We ran MACE-MPA-0 (machine-learned potential) on Ba2Sr3Nb4O15 (space group P3m1, #156) and found that its volume is 14.4 Å³/atom.
We ran PET-OMAD-S (machine-learned potential) on CaAu5Al (space group I-4m2, #119) and found that its volume is 18.4 Å³/atom.
When ZrNb2MoN4 (space group P3m1) is calculated with r2SCAN, the volume is 10.8 Å³/atom.
We ran PET-OMAD-S (machine-learned potential) on NaSO4 (space group P-1) and found that its volume is 13.1 Å³/atom. Experiment gives NaSO4 (P-1) a volume of 12.66 Å³/atom (150 K, diffraction).
We ran r2SCAN+D3(BJ) on NbS2Br2 (space group C2/m) and found that its volume is 24.3 Å³/atom.
When FeNb2O6 (iron(II) niobate) (space group C2/m, #12) is calculated with PBEsol, the volume is 12.1 Å³/atom. When FeNb2O6 (Pbcn) is measured, the volume is 11.43 Å³/atom (diffraction).
We ran PET-OMat-S (machine-learned potential) on FePtPdNi (space group I-4m2, #119) and found that its volume is 13.1 Å³/atom.
When Mg2SiGeO6 (space group C2/m, #12) is calculated with PBEsol, the volume is 8.7 Å³/atom.
When CaYC4 (space group P4/nmm, #129) is calculated with r2SCAN, the volume is 14.7 Å³/atom.
When Cu2In2Sb (space group C2/m, #12) is calculated with PBEsol, the volume is 20.2 Å³/atom.
When AlIn2B3P3Sb3 (space group P31m, #157) is calculated with r2SCAN, the volume is 21.0 Å³/atom.
When IrRh2In4 (space group R-3m, #166) is calculated with r2SCAN, the volume is 18.4 Å³/atom.
We ran MACE-MPA-0 (machine-learned potential) on Ni2ZnSn4 (space group C2/m, #12) and found that its volume is 20.2 Å³/atom.
When SrAgAlGa5 (space group P4mm, #99) is calculated with PBEsol, the volume is 20.1 Å³/atom.
When Ba3CaMg4P4H4 (space group I4mm, #107) is calculated with PET-OMat-S (machine-learned potential), the volume is 21.3 Å³/atom.
When Pt7Au2 (space group P-31m, #162) is calculated with r2SCAN, the volume is 15.8 Å³/atom.